Simulation summary

C (space group Fd-3m) was studied in SCAN, where its calculated lowest direct band-gap energy E_dir equals 6.174 eV. In experiments on C (Fd-3m), the smallest direct gap is 7.3 eV (ultraviolet reflectance with Kramers-Kronig analysis). Within GW (G0W0 from PBE), zinc-blende GaAs (space group F-43m, no. 216) is found to have a calculated E_gap of 1.00 eV. Measurements on it find a band gap of 1.43 eV (sphalerite, at Γ). Within DFT-PBE, LuVO₃ (space group Imma, no. 74) (remark: doubtful: it includes the strain energy of another functional's geometry) is found to have a formation energy of -2.81 eV/atom. AuTlAsCl (space group P3m1) (at 1 GPa) was studied in optB88-vdW, where its DOS near E_F (about ±0.2 eV) equals 0.600 states/eV per atom. RuNi₄Si₁₀ (space group Immm, no. 71) was studied in PET-OMat-S (machine-learned potential), where its frequency of the lowest Γ-point optical mode (negative values denote imaginary frequencies) equals 81.59 cm-1. Within DFT-r2SCAN, Cu₅CoSn₂ (space group Pmm2, no. 25) (at p = 2.5 GPa) is found to have a V/N of 13.4 Å3/atom. CrTiNbN₃ (space group P3m1, no. 156) (-3% biaxial (0001) strain at constant perpendicular cell length) was studied in PET-OMat-S (machine-learned potential), where its strain energy per atom equals 33.72 meV/atom and its mean in-plane normal stress in the tension-positive convention equals -20.00 GPa. Cr2FeRuN (space group P4/mmm) (-1% biaxial strain in the (110) plane) was studied in DFT-PBEsol, where its V/N equals 10.2 Å3/atom.